Computed values

HISS predicts that Pd2PtSn (P4/mmm) (-4.5% biaxial strain in the (001) plane) (remark: without LO-TO splitting) has a top optical phonon of 245 cm⁻¹.
DFT-PBEsol gives MnSnN₂ (I4̄2d) (on the lattice of ZnSnN2) (remark: without LO-TO splitting) a top optical phonon of 600 cm⁻¹.
rev-vdW-DF2 gives ScHfRh₂ (Fm3̄m) (remark: without LO-TO splitting) a top optical phonon of 239 cm⁻¹.
PET-OMat-S (machine-learned potential) gives YTiPt (P4/nmm) (remark: without LO-TO splitting) a top optical phonon of 273 cm⁻¹.
PET-OMAD-S (machine-learned potential) gives Y₂MgAl (P4/mmm) (remark: without LO-TO splitting) a top optical phonon of 236 cm⁻¹.
DFT (r2SCAN) gives Mg2Hg2Se3Te (R3m) (remark: without LO-TO splitting) a top optical phonon of 312 cm⁻¹.
MACE-MPA-0 (machine-learned potential) predicts that BaAgBSe₃ (C2/m) (at 6 GPa) (remark: without LO-TO splitting) has a top optical phonon of 711 cm⁻¹.
DFT-PBEsol gives TiSiO₄ (I4̄) (+1% biaxial strain in the (001) plane) (remark: without LO-TO splitting) a top optical phonon of 1063 cm⁻¹.
MACE-MPA-0+D3(BJ) (machine-learned potential) gives ordered In₀.₇₅Ga₀.₂₅Se (R3m) (+0.8% uniaxial strain along [11-20]) (remark: without LO-TO splitting) a top optical phonon of 251 cm⁻¹.
DFT-PBEsol gives ilmenite-type LiNbO3 (R-3) (remark: without LO-TO splitting) a top optical phonon of 774 cm⁻¹. Measurements on it find a highest zone-centre phonon of 738 cm⁻¹ (powder, Raman scattering).
hybrid DFT (HSE06) gives Y₂SbO₂ (I4/mmm) (remark: without LO-TO splitting) a top optical phonon of 550 cm⁻¹.
DFT-PBEsol gives BiGaF6 (R-3) (on the lattice of BiInF6) (remark: without LO-TO splitting) a top optical phonon of 571 cm⁻¹.